DFT results

At the PET-OMAD-S+D3(BJ) (machine-learned potential) level, C4H11NO2Te (Pmn21) (P = 1.5 GPa) shows a V/N of 8 Å³/atom.
According to MACE-MPA-0 (machine-learned potential), SiP2O7 (P63/m) (biaxially strained by +1% in the (0001) plane) has a V/N of 12 Å³/atom. Measurements on unstrained SiP2O7 (P21/c) find a volume of 11.01 Å³/atom (diffraction).
At the PBEsol level, CoO (P63mc) (remark: not the ground state; doubtful) shows a V/N of 9 Å³/atom. When CoO (Fm-3m) is measured, the volume is 9.65 Å³/atom (diffraction).
At the r2SCAN level, SbNO (I212121) shows a V/N of 20 Å³/atom.